formula & space group & system & functional & remark & result & experiment \\
\hline
rock-salt ZrN & - & - & DFT-LDA & - & DOS near E$_F$ (about ±0.2 eV) 0.314 states/eV per atom; average band velocity magnitude at E$_F$ 10.72 10⁵ m/s & - \\
Sn$_2$SSe$_3$ & C2/m & +2% biaxial strain in the (100) plane & PBEsol+D3 & doubtful: the gap is so narrow that the bands may be inverted & directionally averaged hole effective mass (harmonic mean) 0.557 m0 & - \\
Pb$_3$Hg$_3$STe$_5$ & Pmmm & - & SCAN & doubtful & DOS near E$_F$ (about ±0.4 eV) 0.329 states/eV per atom & - \\
CuSn$_4$ & Ccce & - & TPSS & doubtful: it includes the strain energy of another functional's geometry & formation enthalpy -0.03 eV atom⁻¹ & - \\
BeCd$_2$HgSe$_4$ & Pmm2 & - & DFT (PBEsol) & doubtful & directionally averaged hole effective mass (harmonic mean) 0.149 m0 & - \\
CoPdSi$_2$ & P2$_1$ & +3% biaxial strain in the (100) plane & DFT (PBEsol) & - & a-axis lattice constant 4.442 angstrom; b-axis lattice constant 4.750 angstrom; length of lattice vector c 4.742 angstrom; density 7.354 g/cm3; nearest-neighbor distance averaged over all atoms 2.373 angstrom; shortest bond length from Si to its first coordination sphere 2.340 angstrom & - \\
TiMoSi$_4$ & Cmme & - & r2SCAN meta-GGA & doubtful & DOS near E$_F$ (about ±0.4 eV) 0.325 states/eV per atom & - \\
Ti$_3$MoS$_8$ & P$\bar{6}$m2 & +1.6% uniaxial strain along [11-20] & PBE+D3(BJ) & - & V/N 18.1 A^3/atom & - \\
Sc$_2$GaN$_3$ & I4/mmm & -1.2% uniaxial strain along [001] & PET-OMat-S (machine-learned potential) & - & frequency of the lowest Γ-point optical mode (negative values denote imaginary frequencies) -79.32 1/cm & - \\
Ti$_2$N$_2$S & Cmc2$_1$ & at 8 GPa & HSE06 hybrid DFT & - & calculated band gap E$_g$ 0.00 eV & - \\
KRb3Ni2O4 & Amm2, No. 38 & (001) plane strained biaxially by -1.2% & DFT (PBE) & - & magnetic moment 0.40 Bohr magnetons per atom & - \\
AlNb$_2$AsS$_4$ & P$\bar{3}$m1 & - & vdW-DF-C09 & - & calculated band gap E$_g$ 0.00 eV & - \\
Cd$_5$Hg$_3$Te$_8$ & Pm & Pm order with 54% unlike pairs & Stillinger-Weber (force field) & - & V/N 33.9 A^3/atom & - \\
WMoTe$_4$ & P$\bar{6}$m2 & - & DFT-LDA & - & effective mass of electrons 0.45 m0 & - \\
GeSi$_3$C$_3$Sn & R3m & +0.5% uniaxial strain along [1-100] & DFT (PBEsol) & - & a-axis lattice constant 3.347 angstrom; length of lattice vector c 34.50 angstrom; density 4.654 g/cm3; nearest-neighbor distance averaged over all atoms 1.981 angstrom; shortest bond length from Sn to its first coordination sphere 2.103 angstrom; longest Sn–X distance (X = first-shell neighbor) 2.228 angstrom & - \\
GeO2 & C2 & - & DFT (PBE) & - & mean Ge-site bond distance (CN = 4) 1.768 angstrom & - \\
CoCO3 & R-3c & spins ferromagnetic & DFT (PBE) & - & V/N 9.5 A^3/atom & CoCO3 (R-3c): volume 9.37 Å³/atom (diffraction) \\
BP & F-43m & on the lattice of BAs & r2SCAN meta-GGA & - & low-frequency dielectric constant 9.0 & unstrained BP (cubic, F-43m): static permittivity 11 (298 K) \\
MgZnSe$_2$ & P3m1 & +2.25% uniaxial strain along [0001] & DFT (PBEsol) & - & calculated minimum direct band gap 1.505 eV & - \\
Mg6CuSn & Amm2 & +3% biaxial strain in the (001) plane & PBE+D3(BJ) & - & DOS near E$_F$ (about ±0.2 eV) 0.356 states/eV per atom & - \\
hcp Pd & P63/mmc & -1% biaxial strain in the (10-10) plane & EAM (force field) & - & V/N 14.7 A^3/atom & unstrained Pd (Fm-3m): volume 14.75 Å³/atom (diffraction) \\
anti-K2NiF4-type Sr$_4$Sb$_2$O & - & - & SCAN & without LO-TO splitting & highest optical phonon frequency at Γ 310 1/cm & - \\
4H-Si & - & +1% biaxial strain in the (11-20) plane & DFT (PBEsol) & - & effective mass of electrons 0.31 m0 & unstrained Si (Fd-3m): electron mass 0.26 mₑ (a conductivity mass) \\
AgCuAuSn & F$\bar{4}$3m & - & DFT-LDA & - & DOS near E$_F$ (about ±0.2 eV) 0.219 states/eV per atom; average band velocity magnitude at E$_F$ 11.30 10⁵ m/s & - \\
Nb4TaC2N3 & P-6m2 & - & MACE-MPA-0 (machine-learned potential) & - & formation enthalpy -0.69 eV atom⁻¹ & - \\
ScNbFe$_4$ & P$\bar{6}$m2 & at 5 GPa & DFT (PBE) & - & DOS near E$_F$ (about ±0.4 eV) 1.058 states/eV per atom; spin polarization near the Fermi level -4.87 %; largest atomic spin magnetic moment 1.666 μB & - \\
Cd3Zn3S5Se & P3m1 & - & DFT (PBE) & - & directionally averaged hole effective mass (harmonic mean) 0.318 m0 & - \\
ZrTi$_3$O$_8$ & Cm & -1% biaxial strain in the (100) plane & MACE-MPA-0+D3(BJ) (machine-learned potential) & - & energy relative to the unstrained structure 2.018 meV/atom; half-trace of the in-plane stress tensor (compression negative) -2.530 GPa & - \\
SnGe3 & P3m1 & +4.5% shear strain between [1-100] and [11-20] & DFT-LDA & without LO-TO splitting & highest optical phonon frequency at Γ 281 1/cm & - \\
Ru$_6$AgNi & P$\bar{6}$m2 & - & MACE-MPA-0 (machine-learned potential) & - & frequency of the lowest Γ-point optical mode (negative values denote imaginary frequencies) 72.15 1/cm & - \\
ZrTe & Fm$\bar{3}$m & - & revTPSS & - & formation enthalpy -0.58 eV atom⁻¹ & - \\
InGaO$_3$ & I4/mcm & at 3 GPa & SevenNet-l3i5 (machine-learned potential) & - & V/N 10.9 A^3/atom & InGaO3 (P63/mmc) at ambient pressure: volume 11.42 Å³/atom (diffraction) \\